Simulation summary

We ran r2SCAN+D3(BJ) on Mg2Pb3S4Se [Imm2] and found that its calculated minimum direct band gap is 1.434 eV.
We ran DFT-PBEsol on LaYAl2O6 [I-42m] (-0.5% [001] uniaxial strain) and found that its unit-cell parameter a is 5.266 Å, its c-axis length is 7.500 Å, its mass per unit volume is 6.033 g/cm³, its average nearest-neighbor distance is 1.989 Å, its shortest O nearest-neighbour distance is 1.875 Å and its distance from oxygen to the furthest atom in its first coordination sphere is 1.901 Å.
When natroxalate (NaCO2) (-0.5% [010] uniaxial strain) is calculated with DFT-PBEsol, the calculated bandgap energy is 3.33 eV.
We ran SevenNet-0 (machine-learned potential) on Y2PtSnO6 [R-3] and found that its ΔH_f is -2.13 eV/atom.
We ran DFT-PBE on ZrSiC2 [P63mc] and found that its calculated bandgap energy is 0.87 eV.
We ran HSE06@PBE on Ga2SeS [P-6m2] ([1-100] axis strained by +2%, remaining dimensions unchanged) and found that its calculated minimum direct band gap is 1.591 eV.
When NbN [P6_3mc] is calculated with DFT-PBE, the average volume per atom is 13.1 Å^3/atom. Experimentally, NbN (Fm-3m) has a volume of 10.57 Å³/atom (diffraction).
When an ultrathin sheet of WSTe is calculated with HSE06@PBE (remark: doubtful), the ionization energy is 5.99 eV.
We ran PBE+D3(BJ) on 2H-CuInO2 [P6_3/mmc] and found that its average volume per atom is 14.0 Å^3/atom. When CuInO2 (R-3m) is measured, the volume is 13.60 Å³/atom (diffraction).
When PtAl2 [I4/mmm] (in the unit cell of CoAl2) is calculated with PBE+SOC, the near-Fermi-level density of states (DOS, window half-width ≈ 0.2 eV) is 0.352 states/eV per atom and the Fermi velocity averaged over the Fermi surface is 6.160 10⁵ m/s.
When SiGe [Pm] is calculated with GFN1-xTB (tight binding) (remark: doubtful: the gap is so narrow that the bands may be crossed or inverted), the calculated bandgap energy is 0.08 eV. When Si0.5Ge0.5 (alloy, amorphous) is measured, the optical gap is 1.43 eV (film, hydrogenated a-Si,Ge:H, about 50 at.% Ge, magnetron sputtered, Tauc plot).
We ran PBE+U on CrFeNi4O8 [C2/m] and found that its ΔH_f is -1.42 eV/atom.
When BaPbZr2O6 [P4/mmm] (+3% [110] uniaxial strain) is calculated with DFT-PBE, the calculated bandgap energy is 3.05 eV.
When anti-K2NiF4-type Ba4Sb2O is calculated with DFT-PBE, the mass per unit volume is 5.131 g/cm³, the average nearest-neighbor distance is 3.052 Å, the unit-cell parameter a is 5.329 Å, the c-axis length is 18.43 Å and the first-shell ⟨d⟩ at the Ba site is 2.828 Å. Experiment gives Ba4Sb2O (I4/mmm) a = 5.116, c = 17.946 Å (diffraction).
When Ag2CuSn [Pm] (-1.2% (001) biaxial strain) is calculated with DFT (r2SCAN), the average volume per atom is 17.3 Å^3/atom.
We ran PBE+D4 on As2O3 [Fdd2] and found that its hole effective mass m_h* harmonically averaged over directions is 1.314 m_e.
When AgTe [P63mc] is calculated with DFT-PBE, the mass per unit volume is 6.237 g/cm³, the average nearest-neighbor distance is 2.730 Å, the unit-cell parameter a is 4.295 Å, the c-axis length is 7.850 Å and the shortest interatomic distance involving Ag is 2.730 Å. Experiment gives AgTe (empressite, Pnma) a density of 7.5 g/cm³ (given as specific gravity).
We ran DFT (r2SCAN) on A15 Ti3Hg and found that its ΔH_f is -0.14 eV/atom.
We ran PBE+U on Li3MnF7 [R3m] and found that its ΔH_f is -2.90 eV/atom.
We ran PET-OMat-S (machine-learned potential) on MoP [Fm-3m] and found that its energy relative to the WC-type phase is 682.1 meV atom⁻¹.
When In2PAs [P-4m2] ([001] axis strained by +2.25%, remaining dimensions unchanged) is calculated with DFT (LDA), the strain energy per atom is 3.572 meV atom⁻¹ and the axial stress under uniaxial loading (tensile positive) is 1.879 GPa.
We ran PET-OMat-S (machine-learned potential) on Hf4AlGeC2 [P-6m2] and found that its softest optical mode frequency at q = 0 (negative if unstable) is 54.22 1/cm.
When Pd2Ag [Cmcm] (at a pressure of 8 GPa) is calculated with vdW-DF-C09, the calculated bandgap energy is 0.00 eV.
When FeCoPt2 [Cmmm] (+1.5% shear deformation between [001] and [010]) is calculated with DFT-PBEsol, the magnetic moment per atom is 1.39 Bohr magnetons per atom.